{"formula": "Cd3SSe2", "sg": "Cm", "case": "neutral Se vacancy (site 3 of 4), 36-atom cell", "xc": "r²SCAN+D3(BJ)", "calculated widest band gap in the vicinity of the Fermi level [eV]": 1.729, "calculated HOMO-LUMO gap [eV]": 1.729}
{"formula": "Sc3Al2N5", "sg": "R-3m", "xc": "DFT (PBE)", "calculated widest band gap in the vicinity of the Fermi level [eV]": 0.314, "calculated HOMO-LUMO gap [eV]": 0.314}
{"formula": "orthorhombic sodium platinum oxide (Na₂PtO₃)", "sg": "Fddd", "xc": "PBEsol0", "calculated widest band gap in the vicinity of the Fermi level [eV]": 3.842, "calculated HOMO-LUMO gap [eV]": 3.842}
{"formula": "trigonal In₆Ga₆TeS₂Se₉", "sg": "P31m", "xc": "PBEsol+D3", "calculated widest band gap in the vicinity of the Fermi level [eV]": 0.461, "calculated HOMO-LUMO gap [eV]": 0.461}
{"formula": "HfZrSi2O8", "sg": "P-4m2", "xc": "rSCAN", "calculated widest band gap in the vicinity of the Fermi level [eV]": 3.780, "calculated HOMO-LUMO gap [eV]": 3.780}
{"formula": "sinoite (disilicon dinitride oxide)", "case": "neutral vacancy on the O sublattice, 30 atoms/cell", "xc": "mBJ", "calculated widest band gap in the vicinity of the Fermi level [eV]": 6.138, "calculated HOMO-LUMO gap [eV]": 6.138}
{"formula": "rhombohedral cesium germanium iodide (CsGeI₃)", "sg": "R3m", "case": "neutral vacancy on the Ge sublattice, 45 atoms/cell", "xc": "DFT (PBEsol)", "calculated widest band gap in the vicinity of the Fermi level [eV]": 1.254, "calculated HOMO-LUMO gap [eV]": 0.000, "observed": "undoped CsGeI3 (R3m): band gap = 1.63 eV"}
{"formula": "monoclinic magnesium zinc oxide (Mg₃Zn₅O₈)", "sg": "Cm", "case": "neutral Mg-on-Zn antisite (site 2 of 4), 32 atoms/cell", "xc": "HSE06 hybrid DFT", "calculated widest band gap in the vicinity of the Fermi level [eV]": 3.505, "calculated HOMO-LUMO gap [eV]": 3.505}